Simulation summary

At the r²SCANh level, Ag2MgGeSe4 (Pc) shows an average volume per atom of 25.8 Å3/atom.
At the r2SCAN meta-GGA level, ordered CdGe0.5Si0.5P2 (I-4) shows an average volume per atom of 21.8 Å3/atom.
At the r2SCAN meta-GGA level, Lu2CoGe2 (C2/m) shows an average volume per atom of 18.3 Å3/atom.
At the r2SCAN meta-GGA level, Ca3Al2GeAs (Imm2) shows an average volume per atom of 24.4 Å3/atom.
According to HSE06 hybrid DFT, LiAlSi2O6 (C2/c) has an average volume per atom of 9.8 Å3/atom. When it is measured, the volume is 9.71 Å³/atom (293 K, diffraction).
At the r²SCAN+rVV10 level, CuSbP2Se6 (R-3) shows an average volume per atom of 24.8 Å3/atom.
At the r²SCAN+rVV10 level, CdZn2Te3 (Cc) shows an average volume per atom of 30.1 Å3/atom.
According to r2SCAN meta-GGA, Rh3Zn4 (R-3) has an average volume per atom of 13.3 Å3/atom.